Q: What does PBE give for HfZrSi2 [Pmc21]?
A: The distance from hafnium to the furthest atom in its first coordination sphere is 2.913 Å.

Task: estimate the PBE result for trigonal W3MoFe8 [P3m1] (biaxial ε∥ = +2%, (10-10) plane) (remark: doubtful).
Answer: volume per atom 12.5 Å3/atom

Task: estimate the HSE06 result for SrBaHf2O6 [P4/mmm].
Answer: computed band gap 5.11 eV

Q: What does PBEsol give for monoclinic TaNb5AsP5 [Cm]?
A: The near-Fermi-level density of states (DOS, window half-width ≈ 0.4 eV) is 0.256 states/eV per atom.

Task: estimate the RPBE result for hexagonal HfNb3 [P-6m2].
Answer: formation energy from the elements 0.28 eV/atom

Task: estimate the SCAN result for GaAs (biaxial ε∥ = +3%, (001) plane).
Answer: volume per atom 23.5 Å3/atom
As measured, unstrained GaAs (F-43m) has a volume of 22.59 Å³/atom (diffraction).

Task: estimate the LDA result for In2Al4N5Sb [P3m1] (+2% biaxial strain in the (0001) plane).
Answer: near-Fermi-level density of states (DOS, window half-width ≈ 0.4 eV) 0.124 states/eV per atom, energy difference ΔE with respect to the unstrained lattice 11.04 meV/atom and mean in-plane normal stress in the tension-positive convention 6.056 GPa

Q: What does PET-OMAD-S (machine-learned potential) give for trigonal TaNbN2 [P-3m1] (biaxial ε∥ = -1.2%, (0001) plane)?
A: The volume per atom is 10.3 Å3/atom.